ordered Cd0.75Hg0.25Se [P-43m] / HSE06@PBE / computed smallest direct gap: 0.970 eV
PbSi2 [C2/m] / PBE / volume: 26.5 Å³/atom
GaLuPAs [Pmm2], +1.6% biaxial strain in the (010) plane, other dimensions held / PBEsol / energy relative to the unstrained cell: 5.823 meV/atom / mean in-plane stress, positive in tension: 2.307 GPa
Ni9PtCo2 [P4/mmm] / PBE / formation energy: -0.02 eV/atom
NiPt3Ge2Si2 [Pm], +2.4% uniaxial strain along [001] / PET-OMat-S (machine-learned potential) / energy relative to the unstrained cell: 3.126 meV/atom / uniaxial stress, positive in tension: 2.552 GPa
β-ReCl4 [P2/c], -1% uniaxial strain along [001] / PBE+D3(BJ) / lattice constant a: 6.105 Å / lattice constant b: 6.564 Å / lattice constant c: 12.01 Å / density: 4.557 g/cm³ / mean distance to the nearest neighbour: 2.338 Å / shortest distance from Cl to its first shell of neighbours: 2.275 Å [experiment: ReCl4 (P2/c): a = 6.362, b = 6.273, c = 12.165 Å (X-ray diffraction, on the paper's own axes)]
ordered Hf0.5Zr0.25Ti0.25O2 [Cm], -2% biaxial strain in the (010) plane / r2SCAN / volume: 13.0 Å³/atom
AlCuY [P-62m] / PBE / density of states within about 0.2 eV of the Fermi level: 0.530 states/eV per atom
Ni2CoSi6 [I4/mmm] / PBEsol / lattice constant a: 3.785 Å / lattice constant c: 15.99 Å / density: 5.000 g/cm³ / mean distance to the nearest neighbour: 2.302 Å
ordered Ga0.25Al0.75N [Pm] / r2SCAN / hole mass (harmonic mean over directions): 0.715 m_e
In2BPAs2 [I-4m2] / PBE / formation energy: 0.10 eV/atom
NiPdTi2Si4 [Pm], +3.6% uniaxial strain along [001] / PBEsol / lattice constant a: 4.659 Å / lattice constant b: 3.678 Å / lattice constant c: 6.536 Å / density: 5.537 g/cm³ / mean distance to the nearest neighbour: 2.408 Å / shortest distance from Si to its first shell of neighbours: 2.393 Å
AuPt [P-6m2] / PW91 / bulk modulus: 192 GPa
BaSb2O6 [P-31m], on the lattice of SrSb2O6 / revPBE / computed band gap: 3.11 eV
ordered In0.25Ga0.75Sb [P-43m], -0.75% biaxial strain in the (111) plane / PBE / lattice constant a: 6.291 Å / density: 5.410 g/cm³ / mean distance to the nearest neighbour: 2.708 Å / shortest distance from In to its first shell of neighbours: 2.808 Å / longest distance from In to its first shell of neighbours: 2.815 Å / strain normal to the (111) plane: 0.422 %
ordered In0.25Ga0.75Te0.25Se0.75 [P3m1], +1.5% biaxial strain in the (0001) plane / GW (G0W0 from PBE) / computed smallest direct gap: 0.536 eV